{"compound": "CdSiF₆", "space_group": "No. 148", "method": "r2SCAN+D3(BJ)-ATM", "remark": "without LO-TO splitting", "highest optical phonon frequency at Γ [cm⁻¹]": 715}
{"compound": "LiNaNb2S6", "space_group": "Pmm2", "method": "DFT-PBEsol", "remark": "without LO-TO splitting", "highest optical phonon frequency at Γ [cm⁻¹]": 506}
{"compound": "Y₈Si₅C", "space_group": "No. 82", "system": "+1.2% isotropic strain within the (001) plane", "method": "PET-OMat-S (machine-learned potential)", "remark": "without LO-TO splitting", "highest optical phonon frequency at Γ [cm⁻¹]": 341}
{"compound": "TiTaGaC", "space_group": "No. 164", "system": "+1.5% isotropic strain within the (0001) plane", "method": "DFT-PBEsol", "remark": "without LO-TO splitting", "highest optical phonon frequency at Γ [cm⁻¹]": 684}
{"compound": "chalcopyrite ZnSnAs2", "space_group": "I-42d", "system": "+0.5% biaxial strain in the (001) plane", "method": "PET-MAD-S 1.6 (machine-learned potential)", "remark": "without LO-TO splitting", "highest optical phonon frequency at Γ [cm⁻¹]": 234}
{"compound": "RbNiH", "space_group": "Cmcm", "method": "DFT-PBEsol", "remark": "without LO-TO splitting", "highest optical phonon frequency at Γ [cm⁻¹]": 1505}
{"compound": "Ti₄Al₃", "space_group": "No. 191", "system": "applied [11̄00]–[0001] shear of +4.5%", "method": "hybrid DFT (HSE06)", "remark": "without LO-TO splitting", "highest optical phonon frequency at Γ [cm⁻¹]": 501}
{"compound": "Ca₂Co₃Cu", "space_group": "No. 166", "system": "using the Ca₂Co₃Au cell parameters", "method": "DFT-PBEsol", "remark": "without LO-TO splitting", "highest optical phonon frequency at Γ [cm⁻¹]": 228}
{"compound": "AlN (aluminium nitride)", "space_group": "No. 160", "system": "P = 5 GPa", "method": "DFT-PBEsol", "remark": "without LO-TO splitting", "highest optical phonon frequency at Γ [cm⁻¹]": 866, "expt.": "AlN (F-43m): highest zone-centre phonon 646 cm⁻¹ (film, infrared spectroscopic ellipsometry)"}
{"compound": "laitakarite (Bi₄Se₃)", "system": "+2% isotropic strain within the (0001) plane", "method": "SevenNet-0+D3(BJ) (machine-learned potential)", "remark": "without LO-TO splitting", "highest optical phonon frequency at Γ [cm⁻¹]": 146}
{"compound": "Al₂B₃P₄As", "space_group": "No. 160", "method": "DFT (r2SCAN)", "remark": "without LO-TO splitting", "highest optical phonon frequency at Γ [cm⁻¹]": 761}
{"compound": "In3PO7", "space_group": "R3m", "method": "PET-OMat-S (machine-learned potential)", "remark": "without LO-TO splitting", "highest optical phonon frequency at Γ [cm⁻¹]": 1001}
{"compound": "Ba₄SiGeS₄Se₄", "space_group": "No. 6", "method": "DFT-PBEsol", "remark": "without LO-TO splitting", "highest optical phonon frequency at Γ [cm⁻¹]": 512}
{"compound": "SrCaAuP", "space_group": "No. 216", "method": "BEEF-vdW", "remark": "without LO-TO splitting", "highest optical phonon frequency at Γ [cm⁻¹]": 154}
{"compound": "GeSn₂S₆", "space_group": "No. 148", "method": "r2SCAN+D3(BJ)", "remark": "without LO-TO splitting", "highest optical phonon frequency at Γ [cm⁻¹]": 363}
{"compound": "HfRuNiAl", "space_group": "No. 216", "method": "PET-OMat-S (machine-learned potential)", "remark": "without LO-TO splitting", "highest optical phonon frequency at Γ [cm⁻¹]": 271}